DFT results

Formula & Symmetry & System & expt. & Theory & Remark & Theoretical least direct gap [eV] \\
\hline
macedonite (PbTiO$_{3}$) & - & - & - & PBE & - & 2.89 \\
wolframite NiWO$_{4}$ & - & DFT+U geometry obtained with the r2SCAN functional & NiWO4 (P2/c): smallest direct gap = 3.0 eV (nanostructure, UV-Vis-NIR absorbance) & CAM-B3LYP & - & 7.22 \\
CsSbSe2 & P21/c & on the r2SCAN+rVV10 structure & - & B3LYP & - & 2.57 \\
CsDyCdSe3 & Cmcm & - & band gap = 2.51 eV (single crystal, (001) face) & HSE06+D3 & 4f levels left out & 3.16 \\
cubic spinel CdIn$_{2}$O$_{4}$ & - & geometry: r2SCAN & - & CAM-B3LYP & - & 5.57 \\
trigonal Cs$_{3}$Sb$_{2}$I$_{9}$ & P$\bar{3}$m1 & after r2SCAN+rVV10 structural relaxation & - & HSE06 with spin-orbit coupling & - & 1.71 \\
orthorhombic EuCdGeS$_{4}$ & Ama2 & geometry: r2SCAN & band gap = 2.5 eV & B3LYP & - & 2.23 \\
tetragonal LiGdF$_{4}$ & I4$_{1}$/a & - & - & B3LYP & - & 9.62 \\
monoclinic RbBiGeS$_{4}$ & P2$_{1}$/c & after r2SCAN+rVV10 structural relaxation & - & HISS & - & 3.04 \\
tetragonal Tl$_{4}$CdI$_{6}$ & P4/mnc & - & band gap = 2.8 eV & HSEsol & - & 2.50 \\
tetragonal HgIn$_{2}$Se$_{4}$ & I$\bar{4}$ & after r2SCAN+rVV10 structural relaxation & band gap = 1.45 eV & QSGW & - & 1.97 \\
rhombohedral Sc$_{3}$CrO$_{6}$ & R$\bar{3}$ & - & - & BEEF-vdW & - & 2.02 \\
antifluorite Na$_{2}$O & - & - & - & SCAN & - & 2.66 \\
cubic ZrW$_{2}$O$_{8}$ & P2$_{1}$3 & - & band gap = 4.0 eV (powder) & HSE06 & - & 5.34 \\
TaCl3 & C2/m & - & - & r2SCAN-L & - & 0.54 \\
trigonal LiNbO$_{3}$ & - & - & smallest direct gap = 4.12 eV (optical absorption) & revPBE+D3 & - & 3.71 \\
trigonal ZrSeS & P3m1 & - & - & r2SCANh & - & 2.12 \\
La4Cu6MnS10 & P-1 & - & - & B3LYP & - & 2.95 \\
cubic Rb$_{2}$SnBr$_{6}$ & - & after r2SCAN+rVV10 structural relaxation & - & PBE0 & - & 2.94 \\
orthorhombic CsGdHgSe$_{3}$ & Cmcm & after r2SCAN+rVV10 structural relaxation & band gap = 2.53 eV (orthorhombic, single crystal, (001) face) & r2SCANh & - & 2.41 \\
fluorite TbO$_{2}$ & Fm$\bar{3}$m & 4f in valence & band gap = 2.0 eV (fluorite, powder, diffuse reflectance) & r2SCAN & - & 1.13 \\
RbPb2Cl5 & P21/c & - & band gap = 4.83 eV (monoclinic) & HSE06, corrected for spin-orbit coupling & - & 4.12 \\
tetragonal Ba$_{4}$Ga$_{4}$SnSe$_{12}$ & P$\bar{4}$2$_{1}$c & after r2SCAN+rVV10 structural relaxation & band gap = 2.16 eV (tetragonal) & CAM-B3LYP & - & 5.00 \\
monoclinic MnPS$_{3}$ & C2/m & - & band gap = 3.0 eV (monoclinic) & PBE & - & 1.36 \\